| compound | space group | case | method | remark | result | measured |
|---|---|---|---|---|---|---|
| Mo5RuAl2 | P-4m2, No. 115 | - | HSEsol | - | N(E) within ~0.4 eV of EF 0.426 states/eV per atom | - |
| L12 CoNi3 | - | - | PBEsol | - | magnetization M 0.9 μ_B/atom | Co0.25Ni0.75 (alloy, fcc, Fm-3m): saturation moment per atom 0.876 μB (298 K) |
| SrCuBi | P4/nmm, No. 129 | yttrium-for-strontium substitution, sublattice concentration 1/8 | r2SCAN | - | ΔE_sub 0.4 eV | - |
| Cu4Al(10-10) slab | P-3m1, No. 164 | 9.1-Å-thick slab | r2SCAN | - | surface energy σ 1.2 J m⁻² | - |
| BeCd4Te5 | Cm, No. 8 | sulfur-for-tellurium substitution (next to 1 Be), sublattice concentration 1/15 | MACE-MPA-0 (machine-learned potential) | - | ΔE_sub -0.4 eV | - |
| La2Ir3CuP4 | P-4m2, No. 115 | neutral interstitial boron, pure-element reservoirs, 30-atom supercell | rVV10 | doubtful: it includes the strain energy of another functional's geometry | defect formation energy 2.2 eV | - |
| Nb | Fd-3m, No. 227 | - | OFR2 | - | volume 18 Å³/atom | Nb (Im-3m): volume 17.98 Å³/atom (diffraction) |
| Ta2NbCr5N4 | P4mm | neutral N vacancy (next to 5 Cr and 1 Ta), 48-atom cell, from the pure elements | r2SCAN | doubtful: it includes the strain energy of another functional's geometry | defect formation energy 2.5 eV | - |
| η2-AlCu | - | - | mBEEF | doubtful | N(E) within ~0.4 eV of EF 0.187 states/eV per atom | - |
| Ru2NiCuAl4(1 0 0) slab | I4mm, No. 107 | 8.0-Å-thick slab | r2SCAN+rVV10 | - | E_vac − EF 5.0 eV | - |
| α′-Ag3In | Pm-3m | Ni substituting for Ag, 1 in 24 | rev-vdW-DF2 | doubtful: it includes the strain energy of another functional's geometry | ΔE_sub 0.3 eV | - |
| Hf2Ge | I4/mcm, No. 140 | - | HSE03 | - | theoretical energy band gap 0.0 eV | band gap 0 eV (metallic, no gap) |
| TiAl3 | I4/mmm | Pt substituting for Al (site 4 of 5), 4.17% Pt | HSE06 | - | N(E) within ~0.4 eV of EF 0.336 states/eV per atom | - |
| HfNb2VN4 | P3m1, No. 156 | - | PBEsol | - | lowest optical-branch frequency at the BZ center (negative for an imaginary mode) 94.48 cm^-1 | - |
| ordered KTe0.5S1.5 | P21/c, No. 14 | antimony-for-tellurium substitution, sublattice concentration 1/4 | r2SCAN | - | ΔE_sub 0.1 eV | - |
| Sn2TiO4 | P42/mbc | - | HSE06 | - | theoretical widest gap in the density of states around EF 1.909 eV; theoretical E_gap (HOMO-LUMO) 1.909 eV | band gap 1.5 eV (powder, surface photovoltage spectroscopy) |